rhombohedral InSbTe$_3$ (R3m), ultrathin sheet, 2-layer stack; PBE+D3(BJ) (remark: doubtful); ionization energy: 4.5 eV
Cu2NiO4 (Imma); PBE+U (remark: doubtful: it includes the strain energy of another functional's geometry); Ni$_3$O$_4$–Cu$_3$O$_4$ mixing energy (Fd$\bar{3}$m endmembers as reference): -120.7 meV/atom
GaN (Cmc21), under -1.2% of biaxial strain in the (11-20) plane; AM05; computed widest band gap in the vicinity of the Fermi level: 2.003 eV; computed energy of the lowest unoccupied state relative to the highest occupied state: 2.003 eV [experimental value: unstrained GaN (adamantine): band gap = 3.4 eV (300 K)]
BaB2S4 (Cc), neutral B-on-S antisite (site 1 of 4), 28-atom cell; optB88-vdW; net spin magnetization integrated over the cell: 1 Bohr magnetons; largest atomic spin magnetic moment: 0.553 Bohr magnetons
Mg2CdZn3O6 (P3m1), F substituting for O (site 5 of 6), 1 in 18; PBE; computed widest band gap in the vicinity of the Fermi level: 0.621 eV; computed energy of the lowest unoccupied state relative to the highest occupied state: 0.000 eV
monoclinic WGeSi (Cm); PBEsol; electronic density of states near the Fermi level (within about 0.4 eV): 0.194 states/eV per atom
orthorhombic ordered In$_{0.5}$Ga$_{0.5}$P(110) (Pmn2$_1$), slab thickness = 3.6 Å; PBE0@PBE; computed band gap: 1.5 eV [experimental value: bulk In0.5Ga0.5P (phase not stated): band gap = 1.8 eV]
cubic Y$_3$Th (Pm$\bar{3}$m); PET-MAD-S 1.6 (machine-learned potential); isotropic shear modulus μ (Hill approximation): 18.57 GPa; VRH Young's modulus: 47.31 GPa; maximum phonon frequency at Γ (simulation cell): 136.8 cm^-1; mixing enthalpy (reference states: Th and Y, both in space group Fm$\bar{3}$m): 6.742 meV/atom; Voigt-Reuss-Hill Poisson ratio ν$_{VRH}$: 0.274; polycrystalline longitudinal elastic wave velocity v$_l$: 3.060 km/s
tetragonal Zr$_2$CN(110) (P4/mmm), slab thickness = 11.6 Å; RPBE; work function φ: 2.7 eV
Zr$_2$Sn$_2$S$_4$Te$_3$Se, ultrathin sheet; WC (remark: doubtful); work function φ: 5.5 eV
rhombohedral NaNCO(11$\bar{2}$0) (R3m), slab thickness = 5.2 Å; PBE; electron affinity (EA): 1.4 eV
trigonal GaAl$_2$AsSb$_2$ (P3m1); PBE (remark: doubtful: the gap is so narrow that the bands may be crossed or inverted); computed band gap: 0.1 eV
monoclinic BaSrF$_2$I$_2$ (P2$_1$/m); PBEsol; cell parameter a: 7.632 Å; b-axis length: 4.559 Å; unit-cell parameter c: 11.96 Å; density ρ: 4.161 g/cm³; mean nearest-neighbour distance: 2.714 Å; lattice angle β of the conventional cell: 97.84 deg
trigonal Ti$_3$CN$_2$ (P$\bar{3}$m1), neutral C vacancy defect, 24-atom host supercell; r2SCAN; average nearest-neighbor outward relaxation at the defect site: 0.072 Å; maximum displacement of a host atom from its unrelaxed position: 0.073 Å
tetragonal Ba$_2$CaPbNb$_4$O$_{12}$ (I4/mmm); SevenNet-0 (machine-learned potential); formation energy: -2.6 eV atom⁻¹
tetragonal VMnP(100) (P4/nmm), slab thickness = 3.5 Å; MACE-MPA-0 (machine-learned potential); surface energy: 1.9 J/m^2
rhombohedral YScInAlO$_6$ (R3); PBE; Sc$_2$InAlO$_6$–Y$_2$InAlO$_6$ mixing energy (R3 endmembers as reference): 16.94 meV/atom
orthorhombic GeS (Pnma), sheet, 2 layers; rev-vdW-DF2; ionization energy: 5.1 eV [experimental value: GeS (orthorhombic layered, Pnma): ionisation energy = 5.74 eV (XPS)]
orthorhombic ordered Si$_{0.5}$Ge$_{0.5}$ (Pnma), Sb substitutional on Ge, on 1 of 16 sublattice sites; PBE (remark: doubtful); ΔE$_{sub}$: 0.9 eV
monoclinic Sb$_2$SeTe$_2$ (Pm), ultrathin sheet, 1L; LDA; electron effective mass: 0.10 m_0
L12 PtNi3 (Pm-3m), (111) surface, 6.3 Å film; r2SCAN (remark: doubtful); electronic density of states near the Fermi level (within about 0.2 eV): 0.924 states/eV per atom
MgZnAsCl (P3m1), sheet, 1 layer; r2SCAN+D3(BJ) (remark: doubtful); ionization energy: 2.7 eV
monoclinic ordered Hg$_{0.25}$Zn$_{0.75}$S(010) (Cm), slab thickness = 3.9 Å; PBEsol+D3(BJ); ionization energy: 6.1 eV
tetragonal ordered KBr$_{0.5}$Cl$_{0.5}$ (P4/mmm), neutral K vacancy defect (next to 2 Br and 4 Cl), relative to the pure elements, supercell of 32 atoms; PET-OMat-S+D3(BJ) (machine-learned potential); defect formation enthalpy ΔH$_f$: 3.6 eV
AlOCl (Pmmn); PET-OMAD-S+D3(BJ) (machine-learned potential); cell volume per atom: 14 Å³/atom [experimental value: volume = 16.71 Å³/atom (diffraction)]
NbW2Si6 (C2/m), neutral W vacancy, 27-atom cell; PBE; average nearest-neighbor outward relaxation at the defect site: -0.066 Å; maximum displacement of a host atom from its unrelaxed position: 0.114 Å
1T-TiS$_2$, Sb substitutional on S, biaxial ε$_∥$ = +1.5% on (0001), doping level 1/18; GFN1-xTB (tight binding) (remark: doubtful: it relaxed to a cell whose proportions differ from the given one's by over 8%); electronic density of states near the Fermi level (within about 0.4 eV): 0.767 states/eV per atom
hexagonal Pt$_6$GeGaSi (P$\bar{6}$); PET-MAD-S 1.6 (machine-learned potential); elastic constant C$_{44}$: 53.52 GPa; maximum phonon frequency at Γ (simulation cell): 324.1 cm^-1; Voigt-Reuss-Hill Poisson ratio ν$_{VRH}$: 0.418; polycrystalline longitudinal elastic wave velocity v$_l$: 3.717 km/s; v$_t$ (polycrystal): 1.395 km/s; Debye temperature from elastic constants: 190.7 K
triclinic In$_2$Al$_5$AsSb$_6$ (P1), Pb substitutional on Al (site 4 of 5), on 1 of 10 sublattice sites; PBEsol; cell parameter a: 4.414 Å; b-axis length: 9.838 Å; unit-cell parameter c: 10.82 Å; average distance from the dopant site to its 4 nearest neighbors: 2.931 Å; change in cell volume per atom: 2.712 %
B2 MgSc(110) (Pm$\bar{3}$m), slab thickness = 5.0 Å; PBEsol; surface energy: 1.1 J/m^2
NbWS4 (P-6m2), Fe substituting for Nb, 1 in 4; PBE (remark: doubtful); electronic density of states near the Fermi level (within about 0.4 eV): 0.146 states/eV per atom
monoclinic AlVTe$_4$ (P2/m); SevenNet-0 (machine-learned potential) (remark: doubtful: it includes the strain energy of another functional's geometry); formation energy: -0.4 eV atom⁻¹